Calculated properties

Q: What does HSE06 give for CoPtF₆ (space group R3̄, no. 148)?
A: The calculated widest gap near the Fermi level is 3.213 eV, the calculated gap between filled and empty levels is 3.213 eV and the largest spin moment on one atom is 2.774 μB.

Q: What does HSE06 give for a neutral Sc-on-Y antisite (site 1 of 2) in Y2Sc2In3N7 (space group R3m) (42-atom cell)?
A: The calculated widest gap near the Fermi level is 2.166 eV and the calculated gap between filled and empty levels is 2.166 eV.

Task: estimate the HSE06 result for a neutral vacant Te site (next to 1 Cd and 3 Mg) in MgCd₅S₄Te₂ (space group P3m1, no. 156) (36-atom supercell).
Answer: calculated widest gap near the Fermi level 0.506 eV and calculated gap between filled and empty levels 0.506 eV

Q: What does PBEsol+U give for a Ge-on-Nb substitution (8-fold site) in MgTiNb₂O₈ (space group C2, no. 5) (1/4 substitution)?
A: The calculated widest gap near the Fermi level is 2.876 eV and the calculated gap between filled and empty levels is 0.000 eV.

Task: estimate the r²SCAN result for a Sn-on-Ga substitution (4-fold site) in KGa₃ (space group F222, no. 22) (1/18 substitution).
Answer: calculated widest gap near the Fermi level 0.327 eV and calculated gap between filled and empty levels 0.000 eV

Q: What does LDA give for a neutral Sn antisite on the Te site (next to 2 Pb and 4 Sn) in SrPb₂SnTe₄ (space group P4/mmm, no. 123) (32-atom supercell)?
A: The calculated widest gap near the Fermi level is 0.273 eV and the calculated gap between filled and empty levels is 0.000 eV.

Task: estimate the HSE06+D3(BJ) result for Br substituting for Se (site 3 of 3) in Ga4Se3S (space group Pmc21) (1 in 12).
Answer: calculated widest gap near the Fermi level 1.101 eV and calculated gap between filled and empty levels 0.000 eV

Task: estimate the HSE06 result for Cd₃Se₂Te (space group Imm2, no. 44).
Answer: calculated widest gap near the Fermi level 1.308 eV and calculated gap between filled and empty levels 1.308 eV

Q: What does GGA-PBEsol give for Ca substituting for Ba (4-fold site) in Ba3YSb3 (space group C2/c) (1 in 12)?
A: The calculated widest gap near the Fermi level is 0.226 eV and the calculated gap between filled and empty levels is 0.226 eV.

Task: estimate the r²SCAN result for a Be-on-Si substitution in lutetium pyrosilicate (Lu₂Si₂O₇) (space group C2/m, no. 12) (1/6 substitution).
Answer: calculated widest gap near the Fermi level 4.269 eV and calculated gap between filled and empty levels 0.815 eV
In experiments on undoped Lu2Si2O7 (C2/m), the optical gap is 7.15 eV (10 K, exciton peak in synchrotron VUV luminescence excitation).

Q: What does PBE0 give for Y substituting for Sr in RaSrBr4 (space group R-3m) (1 in 4)?
A: The calculated widest gap near the Fermi level is 4.139 eV, the net spin moment of the cell is 1 μB and the largest spin moment on one atom is 0.650 μB.

Q: What does HSE06 give for Cd₂Zn₅S₆Se (space group R3m, no. 160)?
A: The calculated widest gap near the Fermi level is 1.786 eV and the calculated gap between filled and empty levels is 1.786 eV.

Task: estimate the r²SCAN result for a neutral vacant Mg site (next to 1 Se and 3 Te) in Mg₂Cd₂SeTe₃ (space group C2, no. 5) (32-atom supercell) (remark: doubtful: the moment doesn't fit the electron count, so bands are partly filled on this k-mesh).
Answer: calculated widest gap near the Fermi level 1.481 eV and calculated gap between filled and empty levels 0.000 eV

Q: What does HSE06 give for MgPb₃S₄ (space group C2/m, no. 12)?
A: The calculated widest gap near the Fermi level is 0.440 eV and the calculated gap between filled and empty levels is 0.440 eV.

Task: estimate the HSE06 result for a neutral P antisite on the Sb site (site 2 of 2) in In₄P₂AsSb (space group Cm, no. 8) (32-atom supercell).
Answer: calculated widest gap near the Fermi level 0.368 eV and calculated gap between filled and empty levels 0.368 eV

Q: What does HSE06 give for an In-on-Mg substitution (site 2 of 4) in ordered Mg₀.₈₇₅Zn₀.₁₂₅O (space group R3̄m, no. 166) (4.76% In doping) (remark: doubtful: the moment doesn't fit the electron count, so bands are partly filled on this k-mesh)?
A: The calculated widest gap near the Fermi level is 4.050 eV, the calculated gap between filled and empty levels is 0.000 eV, the net spin moment of the cell is 0.778 μB and the largest spin moment on one atom is 0.279 μB.

Task: estimate the r2SCAN-L result for Zn₂SnSiP₄ (space group I4̄, no. 82).
Answer: calculated widest gap near the Fermi level 1.445 eV and calculated gap between filled and empty levels 1.445 eV

Task: estimate the WC result for S substituting for O in reidite (ZrSiO4) (space group I41/a) (1 in 16).
Answer: calculated widest gap near the Fermi level 2.834 eV and calculated gap between filled and empty levels 2.834 eV
In experiments on undoped ZrSiO4 (I41/amd), the band gap is 7.1 eV (estimate from synchrotron-excited luminescence spectra).

Task: estimate the GGA-PBEsol result for a neutral Ge self-interstitial in potassium germanium chloride (KGeCl₃) (space group P1̄, no. 2) (30-atom supercell).
Answer: calculated widest gap near the Fermi level 1.685 eV and calculated gap between filled and empty levels 1.685 eV

Q: What does HISS give for a neutral Sb antisite on the Al site (site 2 of 2) in Ga₄Al₂AsSb₅ (space group P1, no. 1) (36-atom supercell)?
A: The calculated widest gap near the Fermi level is 0.547 eV and the calculated gap between filled and empty levels is 0.496 eV.

Q: What does PBEsol+D3(BJ) give for AlPS₂Se₂ (space group P222, no. 16)?
A: The calculated widest gap near the Fermi level is 1.480 eV and the calculated gap between filled and empty levels is 1.480 eV.

Q: What does r2SCAN+D3(BJ)-ATM give for ScAgSnS₄ (space group Imma, no. 74)?
A: The calculated widest gap near the Fermi level is 0.382 eV and the calculated gap between filled and empty levels is 0.382 eV.

Q: What does HSE06 give for In substituting for Al (site 1 of 3) in GaAl3PSb3 (space group Pm) (1 in 12)?
A: The calculated widest gap near the Fermi level is 0.897 eV and the calculated gap between filled and empty levels is 0.897 eV.

Task: estimate the HISS result for a Mn-on-Ge substitution in chalcopyrite magnesium germanium phosphide (1/8 substitution).
Answer: calculated widest gap near the Fermi level 1.238 eV, calculated gap between filled and empty levels 0.000 eV, net spin moment of the cell 3 μB and largest spin moment on one atom 3.804 μB
Measurements on undoped MgGeP2 (sphalerite, F-43m) find a band gap of 2.0 eV.